Simulation summary

Compound; Space group; System; observed; Method; Result
SnGe13; Cm, monoclinic; -1% biaxial strain in the (010) plane; -; DFT (PBE); "distance from Sn to its farthest first-shell neighbor 2.639 Å; strain perpendicular to the (010) plane 0.540 %"
MgLa2S4; Fd-3m, cubic; at 1.5 GPa; -; DFT (PBEsol); "average high-frequency dielectric constant 5.590; n_∞ (orientational average) 2.364; n_e − n_o 0.000"
K2TaNbO6; P4mm, tetragonal; -; -; DFT (PBEsol); hole effective mass m_h* harmonically averaged over directions 1.519 m₀
NbMoS4; -; free-standing 2D crystal; -; r2SCAN meta-GGA; work function 6.16 eV
Zr3Si2O10; I4/mmm, tetragonal; at 1.5 GPa; -; DFT (PBE); calculated smallest direct gap 0.698 eV
YGaN2; P-3m1, trigonal; -; -; DFT (PBEsol); atomic volume 11.9 Å³/atom
MoSSe; P-6m2, hexagonal; +3% uniaxial strain along [11-20], other dimensions held; -; rev-vdW-DF2; calculated smallest direct gap 0.676 eV
Ba2Co3AgO6; Fmmm, orthorhombic; -; -; r2SCAN meta-GGA; highest spin moment of any atom 2.490 Bohr magnetons
InGa5P6; Cm, monoclinic; -; -; DFT (PBEsol); heat of formation -0.37 eV per atom
Sr3AsCl3; Pm-3m, cubic; -; -; DFT (PBEsol); "theoretical density 3.386 g cm⁻³; average nearest-neighbor distance ⟨d_NN⟩ 3.008 Å; a 6.017 Å; mean distance d_avg of the 6 nearest atoms from the As site 3.008 Å"
BiO2 (dibismuth tetroxide); P42/mnm, tetragonal; +3.6% uniaxial strain along [001]; unstrained BiO2 (P21/m): volume 23.80 Å³/atom (298 K, diffraction); r2SCAN meta-GGA; atomic volume 15.5 Å³/atom
Al2PAs; R3m; +3.6% biaxial strain in the (0001) plane, other dimensions held; -; PBE0; calculated bandgap 2.83 eV
WP2 (tungsten diphosphide); C2/m, monoclinic; +1.6% uniaxial strain along [010], other dimensions held; -; SCAN; DOS near E_F (about ±0.2 eV) 0.257 states/eV per atom
Ni2AuIn3; Cccm, orthorhombic; at 5 GPa; -; DFT (PBE); DOS near E_F (about ±0.4 eV) 0.458 states/eV per atom
In2GeSiO7; Cm, monoclinic; +1% biaxial strain in the (010) plane; -; SevenNet-l3i5 (machine-learned potential); "E(ε) − E(0) 1.493 meV/atom; average in-plane stress (tensile positive) 1.869 GPa"
SrAg2Si2; I4/mmm, tetragonal; -; -; PET-OMAD-S (machine-learned potential); wavenumber of the lowest-lying optical phonon at the Brillouin zone centre (negative if imaginary) 87.58 cm^-1
ordered WS0.5Se1.5; P-6m2, hexagonal; P-6m2 order with 15% unlike pairs; -; GFN1-xTB (tight binding); energy difference ΔE with respect to the P-3m1 arrangement having 20% dissimilar-atom pairs -8.788 meV/atom
MgMnB; P6222; -; -; DFT (PBE); highest spin moment of any atom 2.090 Bohr magnetons
Co3Ni4Al4; P3m1; -; -; DFT (PBEsol); DOS near E_F (about ±0.4 eV) 1.028 states/eV per atom
La2ScAlO6; R-3, rhombohedral; +0.5% uniaxial strain along [1-100]; -; DFT (PBEsol); "a 5.574 Å; lattice parameter c 13.34 Å; theoretical density 6.206 g cm⁻³; average nearest-neighbor distance ⟨d_NN⟩ 2.025 Å; shortest bond length from La to its first coordination sphere 2.399 Å; distance from La to its farthest first-shell neighbor 2.401 Å"
ordered Al0.25In0.75P; P-43m, cubic; -; Al0.25In0.75P (alloy, P63mc): band gap 2.05 eV (nanostructure, 300 K, cathodoluminescence); r2SCAN meta-GGA; calculated bandgap 1.69 eV
Zn2Ga3AlO8; R-3m, rhombohedral; +0.75% biaxial strain in the (0001) plane; -; PET-OMat-S+D3(BJ) (machine-learned potential); "E(ε) − E(0) 1.354 meV/atom; average in-plane stress (tensile positive) 2.750 GPa"
PbSnBr6; P312, trigonal; -; -; r²SCAN+D3(BJ); heat of formation -1.05 eV per atom
K6TaNbSe16; C2, monoclinic; -1% biaxial strain in the (001) plane; -; HSE06@PBE; calculated bandgap 1.59 eV